Calculated properties

At the GGA-PBEsol level, AlWTi (P6$_{3}$/mmc, hexagonal) (remark: without LO-TO splitting) shows an ω$_{max}$(Γ) of 389 cm^-1. According to optB86b-vdW, LuZrN2 (R-3m) has a cell volume per atom of 12.5 Å³/atom. According to PET-OMat-S (machine-learned potential), PtNiCo$_{4}$Fe$_{2}$B$_{4}$ (Amm2, orthorhombic) (remark: doubtful: the cell and its end members may not have kept one structure) has a ΔH$_{mix}$ relative to FeCo$_{2}$NiB$_{2}$ (Fmm2) and FeCo$_{2}$PtB$_{2}$ (Fmm2) of -2.069 meV per atom. At the r²SCAN level, Ga4AlSb4As (I-4m2) shows a calculated bandgap energy of 0.55 eV. At the DFT-LDA level, WV$_{2}$HfO$_{10}$ (P4, tetragonal) (remark: doubtful) shows a harmonic average of the effective mass of holes over crystal directions of 0.592 m_0. According to r2SCAN+SOC, ZnCd$_{2}$Te$_{3}$ (P3m1, trigonal) has a cell volume per atom of 33.0 Å³/atom. According to HSE, PbMg2ZnSeTe3 (Amm2) has an isotropic aggregate V$_{S}$ of 1.858 km/s and a Debye temperature from elastic constants of 205.8 K. At the GGA-PBEsol level, PbZr$_{3}$ (Cmcm, orthorhombic) shows a Debye temperature from elastic constants of 233.9 K. According to PET-OMAD-S (machine-learned potential), Ga$_{2}$InScN$_{4}$ (R$\bar{3}$m, rhombohedral) ((0001) plane strained biaxially by +1.2%) has a cell volume per atom of 10.8 Å³/atom. At the GGA-PBEsol level, Al4SnSiSe2 (I-4) shows a calculated bandgap energy of 0.82 eV. At the HSE level, BiRb$_{3}$Se$_{4}$ (I$\bar{4}$3m, cubic) shows a calculated direct gap E$_{g}$,dir of 1.814 eV. In the lab, NiWO4 (P2/c) shows an ordered moment of 2.25 μB (for Ni, by neutron diffraction, on a single crystal). At the LDA+U level, NiWO4 (P2/c) (+1.5% biaxial strain in the (010) plane) (remark: not the ground state) shows a maximum spin magnetic moment on a single atom of 1.778 μ_B. At the r²SCAN level, CdSbO$_{2}$Cl (P2$_{1}$/m, monoclinic) shows a harmonic average of the effective mass of holes over crystal directions of 1.187 m_0. According to GGA-PBEsol, PdSrAs (P6$_{3}$/mmc, hexagonal) (in the unit cell of SrPdP) has a DOS within ~0.2 eV of E$_{F}$ of 0.559 states/eV per atom. At the GGA-PBEsol level, Mg2Zn3CdS2Se4 (P1) (-1.5% biaxial strain in the (100) plane) shows an energy relative to the unstrained structure of 3.501 meV per atom and an average of the two in-plane principal stresses (tension taken as positive) of -1.620 GPa. At the HSE level, Ni$_{2}$Ta (Fd$\bar{3}$m, cubic) shows a DOS within ~0.4 eV of E$_{F}$ of 0.995 states/eV per atom and a highest phonon frequency at q = 0 for the cell used in the calculation of 398.1 cm^-1. At the GGA-PBEsol level, Al$_{2}$In$_{3}$P$_{2}$As$_{3}$ (R3m, rhombohedral) shows a B$_{0}$ of 66 GPa. At the HSE level, BiYO$_{4}$ (C2/c, monoclinic) shows a calculated bandgap energy of 2.48 eV. According to HISS+SOC, ordered In$_{0.5}$Ga$_{0.5}$Bi (I$\bar{4}$2d, tetragonal) has a calculated bandgap energy of 0.00 eV. At the GGA-PBEsol level, CaTlO6Cl (P312) shows a modulus of rigidity (Hill average) of 33.17 GPa, a Young's modulus E in the Hill approximation of 88.86 GPa, a second-order elastic constant C$_{11}$ of 192.5 GPa, a second-order elastic constant C$_{12}$ of 128.6 GPa and a second-order elastic constant C$_{13}$ of 39.62 GPa. According to HSE, GaCuAg$_{4}$As (P4/mmm, tetragonal) (remark: doubtful: it relaxed to a cell whose proportions differ from the given one's by over 8%; without LO-TO splitting) has an ω$_{max}$(Γ) of 174 cm^-1. At the GGA-PBEsol level, VMoSi4 (C2/m) (on the lattice of TaMoSi4) shows a room-temperature resistivity of 21.1 μΩ-cm. According to r²SCAN, TiSi2-type TiGe$_{2}$ has an electron-phonon interaction constant lambda of 0.300 and an electron MFP at 300 K of 11.26 nm. At the HSE level, AlInScY (P4mm, tetragonal) shows a calculated bandgap energy of 0.00 eV.